DFT results

| crystal | space group | case | experiment | method | volume [Å³ per atom] |
|---|---|---|---|---|---|
| Y6InGaN8 | #12 | - | - | PET-MAD-S 1.6 (machine-learned potential) | 14 |
| Ge7C | #156 | - | - | LDA | 20 |
| TlIn3SbBi3 | #38 | +1.5% biaxial strain parallel to (001) | - | PBE | 31 |
| Al3P2As | I-4m2 | - | - | MACE-MPA-0 (machine-learned potential) | 21 |
| SiGe3 | #186 | - | - | PET-OMat-S (machine-learned potential) | 23 |
| cubic perovskite LaAlO3 | - | - | volume 11.11 Å³/atom (diffraction) | PBEsol | 11 |
| Ba2ZrTiO6 | #123 | pressure: 4 GPa | - | r2SCAN+SOC | 13 |
| MgGa2GeN4 | #25 | -2% biaxial strain parallel to (001) | - | PET-MAD-S 1.6 (machine-learned potential) | 11 |
| Sc4C2Ge | #160 | - | - | rev-vdW-DF2 | 19 |
| MgZn3O4 | #25 | pressure: 10 GPa | - | PBE | 12 |
| LaLu3O6 | P3m1 | - | - | PBEsol | 13 |
| Li2MnO2 | P-3m1 | +1% uniaxial strain along [0001] | unstrained Li2MnO2 (P-3m1): volume 9.38 Å³/atom (diffraction) | rigid-ion Morse (force field) | 9 |